PaRbS$_3$ (Pnma, #62) | r²SCAN | ΔE$_f$: -1.78 eV atom⁻¹
rhombohedral CrAlBi2O6 (R3) | r2SCAN+U | ΔE$_f$: -2.10 eV atom⁻¹
Eu$_2$SiO$_4$ (europium orthosilicate) (P2$_1$/m, #11) | r²SCAN | ΔE$_f$: -3.16 eV atom⁻¹
BaCdH$_4$ (I4$_1$/a, #88) | r²SCAN | ΔE$_f$: -0.31 eV atom⁻¹
Mn$_2$NaO$_6$Sc (Pmmn, #59) | r²SCAN | ΔE$_f$: -2.43 eV atom⁻¹
MnO2 (I4/m) | HSE06 | ΔE$_f$: -1.63 eV atom⁻¹; vs observed: MnO2 (TiO2 type): formation enthalpy = -520 kJ/mol
PbC$_2$O$_4$ (lead oxalate) (P4$_2$/mnm, #136) | r2SCAN+rVV10 | ΔE$_f$: -1.25 eV atom⁻¹; vs observed: PbC2O4 (P-1): formation enthalpy = -851.4 kJ/mol (298 K)
Cu$_2$Li$_2$O$_3$ (C2/m, #12) | r²SCAN | ΔE$_f$: -1.28 eV atom⁻¹
tetradymite-type Sb$_2$SeTe$_2$ (R$\bar{3}$m, #166) | rev-vdW-DF2 | ΔE$_f$: -0.18 eV atom⁻¹
Cs2PtBrCl4 (P4/mmm) | HSEsol | ΔE$_f$: -1.42 eV atom⁻¹
GeMn$_3$N (Cmcm, #63) | PBE | ΔE$_f$: -0.23 eV atom⁻¹
Cu$_2$MgO$_4$Ti (Pnnm, #58), treated as non-magnetic | r²SCAN | ΔE$_f$: -2.19 eV atom⁻¹
C$_3$Cr$_2$La$_2$ (C2/m, #12) | PBEsol | ΔE$_f$: -0.23 eV atom⁻¹
KMnN$_2$ (Pnma, #62) | r²SCAN | ΔE$_f$: -0.34 eV atom⁻¹
LiAlO$_2$ (lithium aluminate) (P6$_3$mc, #186) | HSE06 | ΔE$_f$: -2.80 eV atom⁻¹; vs observed: LiAlO2 (P41212): formation enthalpy = -1188 kJ/mol (298.15 K, isoperibol solution calorimetry)
O$_6$ScSr$_2$U (Fm$\bar{3}$m, #225) | r2SCAN+U | ΔE$_f$: -3.54 eV atom⁻¹